Pb3CdTe4 in R-3m, rhombohedral
functional: optB88-vdW
remark: doubtful: it includes the strain energy of another functional's geometry
formation energy from the elements: -0.38 eV/atom

AuTaNbSb3 in I2_12_12_1, orthorhombic
functional: DFT-r2SCAN
formation energy from the elements: -0.14 eV/atom

Cu2ZnSnS4 in I-4, -2.4% uniaxial strain along [110]
functional: SG4
atomic volume: 19.2 Å^3/atom
observed: unstrained Cu2ZnSnS4 (I-4): volume 20.02 Å³/atom (293 K, diffraction)

CoCu3C6N6 in P-31m
functional: DFT-r2SCAN
effective mass of electrons: 2.15 m0